First-principles data

Formula; Symmetry; System; experiment; Method; Remark; Result
BiSb3SeTe5; Cm; -; -; PBE+D3(BJ); -; "length of lattice vector a 20.04 angstrom; unit cell dimension b 4.260 angstrom; c 7.372 angstrom; calculated density 6.866 g cm⁻³; ⟨dNN⟩ 2.967 angstrom; interaxial angle β in the conventional cell 97.11 deg"
zinc-blende cadmium telluride; -; -; a = 6.47 Å; DFT-PBE; -; length of lattice vector a 6.618 angstrom
Zr2Ni; I4/mcm; -; a = 6.509, c = 5.259 Å (303 K, powder XRD), density = 7.234 g/cm³ (single crystal, 293 K); DFT-PBEsol; -; "length of lattice vector a 6.423 angstrom; c 5.144 angstrom; calculated density 7.546 g cm⁻³; ⟨dNN⟩ 2.675 angstrom; shortest interatomic distance 2.572 angstrom"
Ga4TeSe2S; P3m1; Pb substituting for Ga (site 1 of 4), 1 in 16; -; PBE+D3(BJ); -; "length of lattice vector a 3.856 angstrom; c 15.99 angstrom; avg. dopant–NN distance (4 neighbors) 2.759 angstrom; relative change in mean atomic volume 2.564 %"
MnNiP; P-62m; -; -; DFT (LDA); -; "length of lattice vector a 5.722 angstrom; c 3.373 angstrom"
C15 TaCo2; -; Cu_Co center, site fraction 1/16; -; DFT-PBE; -; "length of lattice vector a 6.731 angstrom; avg. dopant–NN distance (6 neighbors) 2.396 angstrom; relative change in mean atomic volume 0.446 %"
manganese sulfide (MnS); -; (001) surface slab, thickness t ≈ 12 Å; -; DFT-PBEsol; not the ground state; "length of lattice vector a 3.500 angstrom; ⟨dNN⟩ 2.437 angstrom; out-of-plane distance between the outermost atoms 10.04 angstrom"
Ta6GaPb; Pm-3; -; -; DFT-PBE; -; length of lattice vector a 5.291 angstrom
In3GaTeSe3; P3m1; As substituting for Se (site 1 of 3), 1 in 12; -; r²SCAN+D3(BJ); -; "length of lattice vector a 4.034 angstrom; c 16.85 angstrom; avg. dopant–NN distance (3 neighbors) 2.473 angstrom; relative change in mean atomic volume -0.988 %"
Mg3ZnN; R-3m; -; -; DFT-PBE; -; "length of lattice vector a 6.064 angstrom; c 7.420 angstrom"
B2 nickel monoaluminide; Pm-3m; Si_Al center, site fraction 1/16; -; DFT-PBE; -; "length of lattice vector a 2.887 angstrom; avg. dopant–NN distance (8 neighbors) 2.438 angstrom; relative change in mean atomic volume -0.590 %"
SbGaSe2Te; -; 2D sheet; -; DFT-PBEsol; -; "length of lattice vector a 3.912 angstrom; ⟨dNN⟩ 2.750 angstrom; out-of-plane distance between the outermost atoms 6.583 angstrom; Te–neighbour distance averaged over the 3 closest atoms 2.919 angstrom"
SnS2; P42/nmc; -; SnS2 (P-3m1): density = 4.5 g/cm³ (288 to 298 K); PBE+D3(BJ); -; "length of lattice vector a 3.770 angstrom; c 10.73 angstrom; calculated density 3.979 g cm⁻³; ⟨dNN⟩ 2.430 angstrom; Sn–neighbour distance averaged over the 4 closest atoms 2.430 angstrom"
rock-salt cesium chloride; -; K_Cs center, site fraction 1/16; -; DFT-r2SCAN; -; "length of lattice vector a 6.969 angstrom; avg. dopant–NN distance (6 neighbors) 3.320 angstrom; relative change in mean atomic volume -1.663 %"
Al2Cu; Immm; -; -; DFT-PBEsol; -; "length of lattice vector a 2.802 angstrom; unit cell dimension b 3.760 angstrom; c 8.139 angstrom"
MnFeNi2; I-4m2; -; -; DFT-PBE; -; "length of lattice vector a 3.553 angstrom; c 7.487 angstrom; calculated density 8.019 g cm⁻³; ⟨dNN⟩ 2.512 angstrom; shortest interatomic distance 2.512 angstrom"
Zn4TeS3; P-43m; Br_Te center, site fraction 1/4; -; DFT-PBE; -; "length of lattice vector a 5.634 angstrom; avg. dopant–NN distance (4 neighbors) 2.709 angstrom; relative change in mean atomic volume 0.196 %"
FePt2Co; P4/mmm; -; -; DFT-PBEsol; -; "length of lattice vector a 3.776 angstrom; c 3.702 angstrom"
Ba2PdO3; Immm; F_O center (next to 1 Pd), site fraction 1/15; -; DFT-PBEsol; -; "length of lattice vector a 3.807 angstrom; unit cell dimension b 4.114 angstrom; c 13.29 angstrom; average nearest-neighbor distance at the doped site 2.239 angstrom; relative change in mean atomic volume 0.856 %"
vanadium diselenide (VSe2); -; 2D sheet; -; DFT-PBE; -; "length of lattice vector a 3.348 angstrom; out-of-plane distance between the outermost atoms 3.160 angstrom"
Pt3Ge2; Cmcm; -; -; DFT-PBE; -; "length of lattice vector a 3.536 angstrom; unit cell dimension b 12.27 angstrom; c 7.645 angstrom; calculated density 14.63 g cm⁻³; ⟨dNN⟩ 2.586 angstrom; shortest interatomic distance 2.573 angstrom"
Mn6SnBi; P-6m2; -; -; DFT-PBE; -; "length of lattice vector a 5.537 angstrom; c 4.333 angstrom"
YAgF4; R-3m; Hf_Y center, site fraction 1/4; -; DFT-PBE; -; "length of lattice vector a 3.945 angstrom; c 21.08 angstrom; avg. dopant–NN distance (8 neighbors) 2.157 angstrom; relative change in mean atomic volume 3.503 %"
2H-calcium digermanide; -; -; -; DFT-PBEsol; -; "length of lattice vector a 3.988 angstrom; c 10.07 angstrom"